Calculated properties

Calculations on LuFe₂O₄ (P1) with r2SCAN+U yield a V/N of 12.3 Å³ per atom. Experimentally, LuFe2O4 (R-3m) has a volume of 12.34 Å³/atom (diffraction).
With DFT-r2SCAN, we obtain for Y2Ir (Pnma) a minimum Y–Ir interatomic distance of 2.80 Å.
Calculations on La₂PtSe (R3̄m) with r2SCAN+rVV10 yield a N(E_F) including spin-orbit coupling of 0.33 per eV per atom.
Calculations on Y₂AlSi (Amm2) with DFT-r2SCAN yield an elastic constant C11 of 165 GPa, an elastic constant C12 of 52.4 GPa, an elastic constant C13 of 29.0 GPa, an elastic constant C22 of 123 GPa, an elastic constant C23 of 46.2 GPa and an elastic constant C33 of 168 GPa.
With r2SCAN+U, we obtain for CuP₄O₁₁ (P1̄) a V/N of 12.3 Å³ per atom. As measured, it has a volume of 12.28 Å³/atom (diffraction).
With DFT-r2SCAN, we obtain for LaPdF6 (Fm-3m) a splitting between the top valence band and the next same-spin band of 1.29 eV.
With DFT-r2SCAN, we obtain for Ba3Bi4O12 (Im-3m) an ε_1 at 633 nm of 1.9 and an imaginary permittivity ε″ at 633 nm of 1.3.
With DFT-r2SCAN, we obtain for Ba₂SrBiO₆ (P3̄1c) a minimum Bi–O interatomic distance of 2.11 Å, a minimum Sr–O interatomic distance of 2.55 Å and a minimum Ba–O interatomic distance of 2.59 Å.
Calculations on AgCo₃Pd₂Se₈ (R3m) with DFT-r2SCAN yield an average interband ε₂ between 800 and 2500 nm of 22.
Calculations on Ag5Au7 (C2/m) with DFT-r2SCAN yield a g(E_F) of 0.26 per eV per atom.
Calculations on CsSnPS₄ (Pnma) with r2SCAN+rVV10 yield a K/G of 3.77, a longitudinal acoustic velocity of 2.77 km s⁻¹, a shear sound velocity of 1.23 km s⁻¹, a mean sound speed of 1.39 km s⁻¹, a Θ_D of 138 K and a minimum phonon thermal conductivity of 0.32 W/mK.
With DFT-r2SCAN, we obtain for Pd₈CuAl₂ (C2/m) a worst-axis ρ_0λ of 16.9 ×10⁻¹⁶ Ω m².
With DFT-r2SCAN, we obtain for the 119Sn Mössbauer effect in Ca₂Ni₄InSn₃ (P4̄m2) an average isomer shift relative to CaSnO₃ or SnO₂ of 1.74 mm/s.
With DFT-r2SCAN, we obtain for Y₂Au₆Ga (P3̄m1) a formation energy of -0.65 eV atom⁻¹.
Calculations on C₈H₁₀Br₂Cl₄N₆O₂Pd (P1̄) with r2SCAN+rVV10 yield an average Bader volume of Pd of 20.9 Å3, an average Bader volume of C of 7.3 Å3, an average Bader volume of O of 17.9 Å3, an average Bader volume of N of 14.0 Å3, an average Bader volume of H of 3.4 Å3 and an average Bader volume of Br of 34.8 Å3.
Calculations on SrLa₂MgIr (P4/mmm) with DFT-r2SCAN yield a g(E_F) of 0.52 per eV per atom.